crystal & symmetry & case & experiment & theory & remark & calculated bandgap energy [eV] \\
\hline
chromium gallium carbide (Cr₂GaC) & No. 160 & - & Cr2GaC (Cr2AlC type, P63/mmc): band gap = 0 eV (a metal, no gap) & HSE06 hybrid DFT & - & 0.00 \\
GaH₆Y & No. 166 & (0001)-plane biaxial strain: +2%, cell clamped out of plane & - & r2SCAN meta-GGA & - & 0.00 \\
TiSnGe2O8 & Imm2 & - & - & HSE06 hybrid DFT & - & 3.49 \\
zinc-blende indium nitride & - & uniaxially strained by -1% along [110] & unstrained InN (zincblende, F-43m): band gap = 0.61 eV (direct) & LAK & - & 0.16 \\
CaZnPH & R-3m & - & - & DD-r2SCANH & - & 1.57 \\
Zr2RhNiCu2Al2 & P-4m2 & - & - & DFT-LDA & - & 0.00 \\
Pd₂Si₂TaTi & No. 38 & - & - & TM & doubtful: it relaxed to a cell whose proportions differ from the given one's by over 8% & 0.00 \\
BaSr2CaPt & P4/mmm & - & - & DFT (PBEsol) & - & 0.00 \\
B₄P₃Sb & No. 38 & uniaxially strained by -0.75% along [100] & - & PBE0 & - & 1.71 \\
CaIr₂Y & No. 123 & - & - & SG4 & - & 0.00 \\
wurtzite cadmium selenide & No. 186 & (112̄0)-plane biaxial strain: -1.5%, cell clamped out of plane & CdSe (P63mc): band gap = 1.75 eV (n-type) & DD-RSH-CAM & - & 1.82 \\
Cd₄CsP₃ & No. 123 & - & - & r2SCAN0 & - & 2.02 \\
Al₅Ni₄Ti & No. 123 & - & - & r2SCAN meta-GGA & - & 0.00 \\
BaSr₄ & No. 166 & - & - & HSE06 hybrid DFT & - & 0.00 \\
Hg₃Mg₂O₅ & No. 139 & - & - & DFT-LDA & - & 0.00 \\
Ba2AlNbO6 & Fm-3m & at 1.5 GPa & - & HISS+SOC & - & 5.20 \\
rhombohedral BaTiO3 & R3m & - & BaTiO3 (P4mm): band gap = 3.3 eV (n-type) & LDA (VWN) & - & 2.21 \\
NaPt₂S₃ & No. 166 & constrained to the NaPt₂Se₃ lattice & - & r2SCAN+SOC & - & 1.15 \\
BaCa2Br6 & P-31m & - & - & HSE06 hybrid DFT & - & 5.90 \\
Ga₄Mn & No. 229 & (001) biaxial strain, ε = -1% & unstrained Ga4Mn (Im-3m): band gap = 0 eV (a metal, no gap) & PBEsol+DMFT & - & 0.00 \\
Co₂CuTi₂ & No. 71 & constrained to the Ti₂Co₂Al lattice & - & DFT-LDA & - & 0.00 \\
INaO₆Sr₂ & No. 225 & - & - & HLE17 & - & 3.27 \\
Ba3SrTaNbO9 & P3m1 & - & - & HISS & - & 5.40 \\
NiSiTi & No. 129 & constrained to the ZrNiSi lattice & - & HISS+SOC & - & 0.00 \\